GaAl [R-3m, #166]; DFT-PBEsol; ΔEf: 0.02 eV/atom
NaFeAs, slab model of the (100) surface, thickness ≈ 8 Å, indices referred to the ordered cell; DFT-r2SCAN (remark: doubtful); workfunction: 3.33 eV
rocksalt GaN [Fm-3m, #225]; DFT-PBEsol; average volume per atom: 9.4 Å^3/atom; vs experiment: GaN (P63mc): volume 11.52 Å³/atom (diffraction)
tetragonal SrTiO3 [I4/mcm], (100) surface, 11.0 Å film; rev-vdW-DF2; EA: 4.10 eV; vs experiment: SrTiO3 (Pm-3m): electron affinity 3.9 eV
(010) YSc2In2N5 surface [Immm, #71], 9.3 Å thick film; DFT-PBE (remark: doubtful: it includes the strain energy of another functional's geometry); specific surface energy: 0.80 J/m²
Fe2Ni [C2/m, #12]; DFT-r2SCAN (remark: doubtful: it includes the strain energy of another functional's geometry); ΔEf: 0.00 eV/atom
(11-20) InGaZnO4 surface [R3m, #160], 8.4 Å thick film; SevenNet-0+D3(BJ) (machine-learned potential); specific surface energy: 1.21 J/m²
(001) MnNi2Ge2 surface [Cmcm, #63], 14.4 Å thick film; DFT-r2SCAN (remark: doubtful); calculated band gap: 0.00 eV